RbAsH4 (space group C2) by DD-r2SCANH => calculated smallest direct gap 4.527 eV
Rb2UO4 (space group Cmmm) by r2SCAN50 => calculated smallest direct gap 7.751 eV
RuRh4Ni5 (space group P3m1), +0.75% biaxial strain in the (0001) plane by r2SCAN => strain normal to the (0001) plane -0.552 %
TiCoPtZn (space group F-43m) by PET-OMat-S (machine-learned potential) (remark: not the ground state) => shear modulus (Hill average) 39.17 GPa, Young's modulus (Hill average) 109.2 GPa, elastic constant C11 184.2 GPa, elastic constant C12 166.8 GPa, elastic constant C44 93.07 GPa, Poisson's ratio (Hill average) 0.395
ScSb2 (space group P4/nmm) by PBEsol => elastic Debye temperature 237.2 K
Cs2Se5 (space group C2/m) by revTPSS (remark: doubtful) => hole mass (harmonic mean over directions) 0.551 m_e
AuCu3 (space group I4/mmm), +4.5% uniaxial strain along [001], other dimensions held by r2SCAN (remark: doubtful) => energy relative to the unstrained cell 14.03 meV/atom
Ga4NP2Sb (space group Pm) by r2SCAN => density of states within about 0.2 eV of the Fermi level 0.132 states/eV per atom
C5H3At2N (space group Fmm2) by HSE06+D3(BJ) => formation energy 0.1 eV per atom
K2UO4 (potassium uranate) (space group Cmmm) by PBEsol => static dielectric constant 7
CuCo5 (space group Cmmm), +1.5% biaxial strain in the (100) plane by LDA => density of states within about 0.2 eV of the Fermi level 1.145 states/eV per atom, spin polarisation near the Fermi level -70.05 %, largest spin moment on one atom 1.622 μB
Ti4AlSnC2 (space group P-6m2), on the lattice of Ti4AlGeC2 by rVV10 => calculated band gap 0.0 eV
RbAlPH (space group P63mc) by revTPSS => formation energy -0.5 eV per atom
HgZn3S3Te (space group R3m), +1.6% biaxial strain in the (0001) plane by r2SCAN => strain normal to the (0001) plane -1.018 %
TaNbNi2Si2 (space group Pmn21), at 16 GPa by HSE06 => density of states within about 0.4 eV of the Fermi level 0.375 states/eV per atom
A15 Nb3Sn (space group Pm-3n), -2% biaxial strain in the (110) plane by PET-OMat-S (machine-learned potential) => volume 19 Å³ per atom [lab value: unstrained Nb3Sn (Pm-3n): volume 18.64 Å³/atom (diffraction)]